r2SCAN gives PbGa2Sb2O7 [R32] an energy of formation of -1.6 eV per atom.

r2SCAN gives Au1 S7 Sm3 Sn1 [P63] an electronic permittivity of 7.44, a lowest optical vibration at Γ of 44 cm⁻¹, a highest vibration at Γ, with the longitudinal shift of 401 cm⁻¹ and a mean frequency of the polar vibrations of 116 cm⁻¹.

r2SCAN+rVV10 gives Rb1 Sc1 Te2 [R-3m] an energy of formation of -1.5 eV per atom.

PBEsol predicts that Be1 Ga1 Ir2 [Fm-3m] has a resistivity at 300 K of 3 μΩ cm.

r2SCAN predicts that Ga1 Hg1 In2 [R-3m] has an energy of formation of 0.0 eV per atom.

rev-vdW-DF2 predicts that Bi2 O6 Sr1 [P-31m] has a density of 6.84 g/cm³ and an energy above competing phases of 33 meV/atom.

r2SCAN predicts that CsLa2CuTeS3 [Cmcm] has an energy of formation of -1.9 eV per atom.

When Bi1 I1 S1 (Pnma) is measured, the smallest direct gap is 1.63 eV (room-temperature photoluminescence peak). HSE06 gives Bi1 I1 S1 [P3m1] a calculated least direct gap of 2.64 eV.

r2SCAN, from the Fermi surface gives UOs2 [Fd-3m] a mean plasma frequency of 2.68 eV.

As measured, BN (hexagonal layered (hBN), P63/mmc) has a size of the birefringence of 0.9 (single crystal, at 250 nm, optically negative, imaging spectroscopic ellipsometry). crystal optics for second-harmonic generation (r2SCAN's bands, shifted to HSE06's gap) gives rhombohedral BN (wavelength: 1550) a birefringence at 1550 nm of 0.450 and a shortest phase-matched harmonic of 228 nm.

r2SCAN+rVV10 gives Ba1 Mg2 Si2 [I4/mmm] a density of 3.40 g/cm³, an energy above competing phases of -11 meV/atom, a cohesive energy of 3.52 eV/atom and a states at Fermi level of 0.15 per eV per atom.

r2SCAN predicts that Au1 La1 O1 Te1 [P4/nmm] has a calculated Kane energy of the transition across the least direct gap of 2.32 eV and a calculated height of the onset of absorption above the band gap of 0.14 eV.

r2SCAN gives Ir1 Sb1 [P63/mmc] a plasma energy in r2SCAN of 6.73 eV, a resistivity at 300 K of a square wire 8 nm wide in r2SCAN of 32.0 μΩ cm, a phonon-limited resistivity at 77 K by Ziman's formula in r2SCAN of 4.98 μΩ cm, a rise of the phonon-limited resistivity with temperature at 300 K in r2SCAN of 0.342 % per K, a Drude lifetime of the electrons at 300 K in r2SCAN of 4.7 fs and a ratio of the highest to the lowest resistivity by direction of 1.43.

HSE06 gives Ca1 Cd1 O2 [I41/amd] a net moment of 0.0 μB per atom.

r2SCAN predicts that Hf3 O8 Th1 [P-42m] has a net moment of 0.0 μB per atom.

HSE06 predicts that I1 Mg2 Sb1 [R-3m] has a calculated band gap of 1.7 eV.

a calculation of effective masses (r2SCAN on HSE06's structure, without spin-orbit coupling) gives Rb2Pb2O3 [R32] a hole mass in the lightest direction of 0.37 mₑ, a hole mass in the heaviest direction of 0.55 mₑ, a holes' distance to the next band at their edge of 1.35 eV, an electrons' least distance to the next band, among the states near their edge of 0.00 eV and a holes' least distance to the next band, among the states near their edge of 1.25 eV.

r2SCAN gives Ba1 O4 Sn1 Sr1 [Cmc21] an energy of formation of -2.6 eV per atom.

r2SCAN gives B2 Mo1 Ti1 V1 [Pmc21] an energy of formation of -0.7 eV per atom.

r2SCAN gives Au3 Ba2 Ge5 [Ibam] an energy of formation of -0.5 eV per atom.

r2SCAN gives Ca1 Pt1 Sn1 [Pnma] a lowest plasma frequency of any direction of 3.09 eV, a highest plasma frequency of any direction of 4.36 eV, a root-mean-square Fermi velocity of 5.95 10⁵ m/s, a resistivity times mean free path of 20.9 10⁻¹⁶ Ω m², a resistivity times mean free path, along the best axis of 16.8 10⁻¹⁶ Ω m² and a resistivity times mean free path, along the worst axis of 32.7 10⁻¹⁶ Ω m².

r2SCAN predicts that Ca1 N1 O2 Ta1 [Pmc21] has an electronic permittivity by r2SCAN of 6.09.

r2SCAN+rVV10 gives Ni1 Sb1 Y1 [F-43m] a hole mass in the heaviest direction of 0.32 mₑ, a holes' distance to the next band at their edge of 0.00 eV, an electrons' least distance to the next band, among the states near their edge of 2.29 eV, a holes' least distance to the next band, among the states near their edge of 0.00 eV, a distance from the electrons' edge to the other spin's of 0.00 eV and a distance from the holes' edge to the other spin's of 0.00 eV.

Experiment gives Au2 Ba1 S2 (I41/amd) an optical gap of 2.49 eV (at an unstated temperature). r2SCAN+rVV10 predicts that Au2 Ba1 S2 [I41/amd] has a calculated band gap of 1.8 eV.